DFT results

| formula | symmetry | theory | shear modulus [GPa] | Young's modulus [GPa] | experiment |
|---|---|---|---|---|---|
| ZrGa2Ge | Cmcm | r2SCAN | 77 | 187 | - |
| beta′-As2Te3 | - | r2SCAN+D4 | 18 | 44 | - |
| ReB2 | R-3m, rhombohedral | r2SCAN | 291 | 681 | ReB2 (P63/mmc): shear modulus = 276 GPa (polycrystal, 300 K, resonant ultrasound spectroscopy); ReB2 (hexagonal ReB2 type, P63/mmc): Young's modulus = 661 GPa (295 K, resonant ultrasound spectroscopy) |
| Na4B3H12Br | I-42m, tetragonal | r2SCAN+rVV10 | 14 | 36 | - |
| Bi2Sb3As3O12 | P-1 | r2SCAN | 16 | 39 | - |
| Bi3Ba6O | Cmc21, orthorhombic | r2SCAN+rVV10 | 7 | 19 | - |
| VTiGeSi3 | C2, monoclinic | PBEsol | 124 | 296 | - |
| Ni2ScTb2 | R-3, rhombohedral | r2SCAN | 10 | 28 | - |
| Rh8Ni12FeRe2B6 | Fm-3m, cubic | r2SCAN | 84 | 227 | - |
| α-GaAgO2 | - | r2SCAN | 48 | 132 | - |
| AlNi5P | P4/mmm, tetragonal | LDA | 109 | 282 | - |
| RuSn16Zr6InO48 | P-31m, trigonal | r2SCAN | 99 | 254 | - |